| Compound | Symmetry | Case | Method | Remark | Result | experiment |
|---|---|---|---|---|---|---|
| Tb2HgTl3 | Cmmm | - | r2SCAN meta-GGA | - | density 11.94 g/cm^3; total DOS at the Fermi energy 0.552 per eV per atom | - |
| Pt3HgIn2 | P-6m2 | - | r2SCAN+rVV10 | - | net spin moment 0.00 μB/atom | - |
| Ca3Cu2Al2As4 | R-3m | - | r2SCAN+rVV10 | - | energy above the convex hull of competing phases 68 meV atom⁻¹ | - |
| FeNiSn4 | I422 | - | r2SCAN meta-GGA | - | net spin moment 0.00 μB/atom | - |
| MgHfB4 | P6/mmm | - | r2SCAN meta-GGA | - | fraction of incident solar radiation absorbed by a flat surface 54 %; Q_LSP (−ε′/ε″) at 633 nm 0.00; reflectance (633 nm) 39 %; difference in reflectivity between polarization directions at a wavelength of 633 nm 9 points; intermediate principal plasma energy normalized to the largest 0.84 | - |
| RbAsSe2 | Cc | - | r2SCAN+rVV10 | - | modulus of rigidity 6.7 GPa; Young's modulus (Y) 17.5 GPa | - |
| CaSiH | R-3m | - | anisotropic Eliashberg theory in r2SCAN | - | anisotropic Eliashberg T_c (r2SCAN) 0.0 K | - |
| NiIr3Be2 | Cmcm | - | r2SCAN meta-GGA | - | net spin moment 0.00 μB/atom | - |
| TlSrPOS3 | Pnma | - | r2SCAN meta-GGA | - | ΔH_f -1.44 eV/atom | - |
| scheelite-type lead(II) molybdate | - | - | r2SCAN meta-GGA | - | net spin moment 0.00 μB/atom | - |
| B2SO6 | Ibam | - | r2SCAN, of the electrons alone, at long wavelengths | - | birefringence Δn 0.072; index of refraction (n) 1.656 | - |
| Ba3Ti3O6(BO3)2 | P-62m | - | DD-r2SCANH with spin-orbit coupling | - | theoretical VBM–CBM gap 4.49 eV | - |
| InGeTe3 | P-31m | - | r2SCAN+rVV10 with independent particles and G0W0's gap | - | ε_∞ (IPA) 11.47 | - |
| TiNb2Cd | P4mm | - | r2SCAN+rVV10 | the magnetic order is undecided | maximum local magnetic moment 0.35 μB; μ_0M_s 0.00 T; magnitude of the spin polarization at the Fermi level 0.0 %; lowest energy among non-FM spin configurations, referenced to FM -1.5 meV per magnetic atom | - |
| ordered Hg0.75Cd0.25 | P63/mmc | - | r2SCAN+rVV10, from the optical spectrum | - | intraband plasma energy ħω_p 7.36 eV | - |
| ZrO2 | Pca21 | - | r2SCAN meta-GGA | - | ion-clamped dielectric constant (r²SCAN) 5.04 | ZrO2 (phase not stated): electronic permittivity = 4.8 (from refractive index squared) |
| PtGeS | Pca21 | - | a calculation of effective masses (r2SCAN on HSE06's structure, without spin-orbit coupling) | - | minimum eigenvalue of the hole effective-mass tensor 0.31 m0; largest principal effective mass of holes 0.72 m0; splitting between the top two valence bands at the VBM 0.52 eV; smallest splitting between the lowest and next conduction bands near the conduction band minimum 0.34 eV; minimum VB1–VB2 splitting over states near the VBM 0.00 eV | - |
| RbAu2Si2 | I4/mmm | - | DFT (PBEsol) | - | atomic volume 20.7 Å^3/atom | - |
| half-Heusler TaFeSb | F-43m | - | HSE06 hybrid DFT | - | theoretical VBM–CBM gap 1.59 eV | band gap = 0.53 eV (room-temperature FTIR reflectance) |
| scheelite-type silver(I) perrhenate | - | - | r2SCAN+rVV10 | - | electron density-of-states effective mass 1.91 m0; lightest principal electron mass 1.05 m0; electron effective mass in the heaviest direction 1.95 m0; vertical energy gap from the conduction band edge to the next band up 0.62 eV; hole density-of-states effective mass 11.90 m0; minimum eigenvalue of the hole effective-mass tensor 2.23 m0 | - |
| low-cristobalite aluminum orthophosphate | C2221 | - | r2SCAN meta-GGA | - | density 2.31 g/cm^3; energy above the convex hull of competing phases 7 meV atom⁻¹; cohesive energy 5.91 eV/atom | density = 2.28 g/cm³ (orthorhombic (pseudotetragonal), calculated from X-ray cell) |
| bromine chloride (BrCl) | Cmcm | - | r2SCAN+rVV10 | - | highest Γ-point phonon frequency without LO–TO splitting 278 cm^-1; phonon frequency ω of the strongest Raman-active mode with 150 < ω < 450 cm⁻¹ 227 cm^-1; differential Raman cross-section per unit volume of the most intense peak between 150 and 450 cm⁻¹ 2774.5 10⁻⁹ per cm and steradian; differential Raman cross-section per unit volume summed over all non-LO lines between 150 and 450 cm⁻¹ 3806.9 10⁻⁹ per cm and steradian; Raman area ratio A_peak/A_total (strongest peak within 150–450 cm⁻¹ over full spectrum) 57 % | - |
| PrRuC2 | Amm2 | - | r2SCAN meta-GGA | - | ΔH_f -0.21 eV/atom | - |
| NaCl-type sodium hydride | - | - | r2SCAN+rVV10 | - | net spin moment 0.00 μB/atom | - |
| In2O2(CO3) | P1 | - | HSE06 hybrid DFT | - | ΔH_f -1.49 eV/atom | - |
| MgAl2S4 | R-3m | - | r2SCAN+rVV10 | - | ΔH_f -1.38 eV/atom | - |
| cadmium hydroxide bromide (Cd(OH)Br) | C2/m | - | r2SCAN+rVV10 | - | density 5.16 g/cm^3; energy above the convex hull of competing phases -21 meV atom⁻¹; cohesive energy 3.17 eV/atom | - |
| Sr2Ca3Ge3 | I4cm | - | r2SCAN meta-GGA | - | ΔH_f -0.70 eV/atom | - |
| Ag3AsI6 | C2/m | - | at 0 K, the Pockels tensor | - | maximum clamped Pockels coefficient r^S 0.00 pm/V; clamped (n³r/ε)_max with ε along the field 0.00 pm/V; max. n³r^S 0.00 pm/V | - |
| NaCuTiS3 | Cmcm | - | r2SCAN+rVV10 | - | density 3.61 g/cm^3; energy above the convex hull of competing phases 22 meV atom⁻¹; cohesive energy 4.47 eV/atom | - |
| RhPdPbSb | P3m1 | - | linear response in PBEsol | - | electron-phonon coupling parameter λ_el-ph 0.60 | - |
| KIO3 | P-421c | window: 700 1400 | r2SCAN meta-GGA | - | phonon frequency ω of the strongest Raman-active mode with 700 < ω < 1400 cm⁻¹ 755 cm^-1; differential Raman cross-section per unit volume of the most intense peak between 700 and 1400 cm⁻¹ 1525.7 10⁻⁹ per cm and steradian; differential Raman cross-section per unit volume summed over all non-LO lines between 700 and 1400 cm⁻¹ 2935.7 10⁻⁹ per cm and steradian; Raman area ratio A_peak/A_total (strongest peak within 700–1400 cm⁻¹ over full spectrum) 40 %; maximum phonon frequency ω_max at the Gamma point (no NAC) 803 cm^-1 | - |